Calculated properties

With PET-OMat-S (machine-learned potential), we obtain for InSbPAs (space group Pmm2) a lowest Γ-point phonon frequency excluding acoustic modes (imaginary reported as negative) of 54.47 cm⁻¹.
Calculations on Cr3GeO8 (space group #47) with PBE yield an average volume per atom of 10 Å^3/atom.
With PBE, we obtain for C3Si5 (space group #215) a cell parameter a of 4.671 Å, a density of 2.875 g/cc, an average nearest-neighbor distance of 2.000 Å, a minimum first-shell distance around C of 1.973 Å and a longest C bond length in the first coordination shell of 1.973 Å.
With SevenNet-0 (machine-learned potential), we obtain for Co3Ni4Sn4 (space group #156) a heat of formation of -0.1 eV atom⁻¹.
Calculations on AlAs4In4P (space group #8) (under biaxial strain of -1% in the (010) plane) with PBEsol (remark: doubtful: the gap is so narrow that the bands may be inverted) yield an electron band mass of 0.02 m0.
In the lab, unstrained W0.5Mo0.5Se2 (alloy, P63/mmc) shows a smallest direct gap of 1.56 eV (optical absorption at room temperature). Calculations on ordered W0.5Mo0.5Se2 (space group #59) ([001] axis strained uniaxially by -4.5%) with r²SCAN+D3(BJ)-ATM yield a calculated Eg (direct) of 1.286 eV.
Calculations on S (space group #58) with PET-OMAD-S+D3(BJ) (machine-learned potential) yield a total-energy difference E − E_R-3 of 10.25 meV atom⁻¹.
With TPSS, we obtain for LaNbO4 (space group #115) (remark: doubtful) an electron band mass of 0.64 m0.
Calculations on CdZnSSe (space group P3m1) with PET-OMAD-S (machine-learned potential) yield a heat of formation of -0.6 eV atom⁻¹.
Calculations on O6SnSr2Ti (space group #225) ([110] axis strained uniaxially by +1%) with PET-OMat-S (machine-learned potential) yield a strain energy per atom of 0.913 meV atom⁻¹ and an axial stress under uniaxial loading (tensile positive) of 2.225 GPa.
Calculations on Au3RbSe2 (space group #164) (under biaxial strain of +3.6% in the (0001) plane, other dimensions fixed) with GW (G₀W₀@PBE) yield a calculated band gap Eg of 2.2 eV.
In experiments on CrSb (P63/mmc), the ordered moment is 2.7 μB (hexagonal, for Cr, neutron diffraction). Calculations on NiAs-type CrSb (space group #194) (initial structure: Pnma) with PBE yield a density of states within about 0.4 eV of the Fermi energy of 0.574 states/eV per atom, a spin polarisation of the electronic states near the Fermi level of 33.85 %, a maximum site-projected spin moment of 2.848 μB and a total-energy difference E − E_P63/mmc of -0.28 meV atom⁻¹.
Calculations on Al3AsSb2 (space group #156) with r²SCAN+D3(BJ)-ATM (remark: doubtful) yield an εs of 11.
Calculations on ordered Hg0.375Zn0.625Te (space group #156) with PBE yield a density of 6.290 g/cc, an average nearest-neighbor distance of 2.712 Å, a cell parameter a of 4.492 Å, a unit-cell edge length c of 29.46 Å and an average Te-site bond length (4 nearest neighbors) of 2.757 Å.
With PBEsol, we obtain for HMnSe2 (space group #63) a net spin moment of 0.8 μB per atom.
With r2SCAN, we obtain for zinc-blende SnC (space group F-43m) a bulk modulus B of 136 GPa.